Within LAK, ordered Mg$_{0.75}$Hg$_{0.25}$F$_{2}$ [C2/m, No. 12] is found to have a computed band gap of 4.04 eV.

HfTaSe$_{4}$ [P2/m, No. 10] (under biaxial strain of +2.4% in the (100) plane, other dimensions fixed) was studied in PBE+D3(BJ), where its computed band gap equals 0.00 eV.

Within r²SCAN, NbMnFe$_{4}$ [P-6m2, No. 187] is found to have a computed band gap of 0.00 eV.

Within PBEsol, Ni$_{7}$AuIn$_{4}$ [P-6m2, No. 187] (under an applied pressure of 4 GPa) is found to have a computed band gap of 0.00 eV.

AgFeC2O6 [R-3] (-3% uniaxial strain along [0001]) was studied in PBE (remark: not the ground state), where its computed band gap equals 0.28 eV.

Within PBE, ScInO$_{3}$ [R3c, No. 161] ((0001) biaxial strain, ε = -1.2%) is found to have a computed band gap of 3.00 eV.

Within LAK, RbNiF$_{3}$ (rubidium nickel fluoride) [Pm-3m, No. 221] is found to have a computed band gap of 3.55 eV.

Within PBE+D3(BJ), ordered Mg$_{0.75}$Zn$_{0.25}$O [Pm-3m, No. 221] is found to have a computed band gap of 2.28 eV.

Within PBEsol, KLiTaNbSe6 [R3] is found to have a computed band gap of 0.42 eV.

Within HSEsol, Hf$_{3}$Ti$_{2}$CrN$_{6}$ [Pm, No. 6] is found to have a computed band gap of 0.00 eV.

Within HSE06@PBE, Ba$_{2}$InSbSe$_{5}$ [Cmc2$_{1}$, No. 36] ((001) biaxial strain, ε = +1.5%) is found to have a computed band gap of 1.26 eV. In experiments on unstrained Ba2InSbSe5 (Cmc21), the band gap is 1.92 eV (powder).

Within HSE06, In$_{4}$ScAlN$_{6}$ [P3m1, No. 156] (under an applied pressure of 10 GPa) is found to have a computed band gap of 1.93 eV.

LiCrSi2O6 [C2/c] (spins ferromagnetic) was studied in HSE06, where its computed band gap equals 4.96 eV.

Within HSE06, BaSr2TiCrO8 [R3m] is found to have a computed band gap of 2.71 eV.

Within HSE06+D3(BJ), MgSnO2 [P4mm] is found to have a computed band gap of 2.27 eV.

ordered Hg$_{0.5}$Zn$_{0.5}$Se$_{0.5}$Te$_{0.5}$ [R3m, No. 160] ((0001) biaxial strain, ε = +1.2%) was studied in r2SCAN0+D4, where its computed band gap equals 1.25 eV.